r²SCAN run on Rb2Zn(H2P2O7)2·2H2O (P-1) finished: formation energy = -1.88 eV per atom
r²SCAN+U run on Rb2KCrF6 (No. 87) finished: formation energy = -3.13 eV per atom
r²SCAN run on Li3SrMnN3 (R-3) finished: formation energy = -0.76 eV per atom
r²SCAN+rVV10 run on lead(II) oxide (PbO) (No. 39) finished: formation energy = -1.24 eV per atom; vs experimental value: PbO (β (yellow)): formation enthalpy -51.94 kcal/mol (298 K)
r²SCAN+rVV10 run on Sb2Se3 (Fdd2) finished: formation energy = -0.18 eV per atom; vs experimental value: Sb2Se3 (Pnma): formation enthalpy -30.5 kcal/mol, or -0.265 eV/atom (298 K, high-temperature calorimetry)
r²SCAN run on Ba3Y2O6 (I4/mmm) finished: formation energy = -3.24 eV per atom
r²SCAN run on bikitaite (LiAlSi2O6·H2O) (No. 1) finished: formation energy = -2.57 eV per atom
r²SCAN+U run on TaVO4 (No. 14) finished: formation energy = -2.95 eV per atom
r²SCAN+U run on FePdSbO6 (No. 163) finished: formation energy = -1.25 eV per atom
r²SCAN run on Al(SO4)F (No. 15) finished: formation energy = -2.37 eV per atom
r²SCAN run on strontium peroxide (SrO2) (No. 15) finished: formation energy = -2.10 eV per atom; vs experimental value: SrO2 (I4/mmm): formation enthalpy -633.6 kJ/mol (298 K, Kubaschewski thermochemical tables)
r²SCAN run on Ba2CePtO6 (Fm-3m) finished: formation energy = -2.64 eV per atom
r²SCAN run on La2Bi2Ti3O12 (No. 42) finished: formation energy = -2.99 eV per atom
r²SCAN run on Y5Pt2O12 (No. 12) finished: formation energy = -2.80 eV per atom
r²SCAN run on Tb3CuSiS7 (No. 173) finished: formation energy = -1.79 eV per atom
r²SCAN+U run on NiCrO4 (Cmcm) finished: formation energy = -1.56 eV per atom
r²SCAN run on YCuW2O8 (P2/c) finished: formation energy = -2.46 eV per atom
r²SCAN run on LiBaBO3 (No. 14) finished: formation energy = -2.83 eV per atom
r²SCAN run on LiAg3Ir2O6 (No. 12) finished: formation energy = -0.79 eV per atom
r²SCAN run on barium dititanate (BaTi2O5) (No. 12) finished: formation energy = -3.39 eV per atom
r²SCAN run on Ca4SbAsO (I4mm) finished: formation energy = -1.91 eV per atom
r²SCAN run on Zn2GeS4 (No. 121) finished: formation energy = -0.73 eV per atom
r²SCAN+U run on orthorhombic Ca3Mn2O7 (No. 36) finished: formation energy = -2.68 eV per atom
r²SCAN+rVV10 run on La2TeI2 (No. 166) finished: formation energy = -1.73 eV per atom
r²SCAN+U run on NiCoRhO4 (No. 91) finished: formation energy = -1.16 eV per atom
r²SCAN run on BaZn(SeO3)2 (No. 14) finished: formation energy = -1.63 eV per atom
r²SCAN+U run on Mg2V3O8 (No. 186) finished: formation energy = -2.64 eV per atom
r²SCAN run on beta-manganese sulfide finished: formation energy = -1.12 eV per atom; vs experimental value: formation enthalpy -47.6 kcal/mol (β, sphalerite, 298 K)
r²SCAN run on PrAlH6 (R-3m) finished: formation energy = -0.37 eV per atom
r²SCAN+rVV10 run on Cs2MnTe2 (No. 72) finished: formation energy = -1.12 eV per atom
r²SCAN run on Y2O2(O2) (No. 12) finished: formation energy = -3.23 eV per atom
r²SCAN run on Ca5Nb4O15 (No. 164) finished: formation energy = -3.12 eV per atom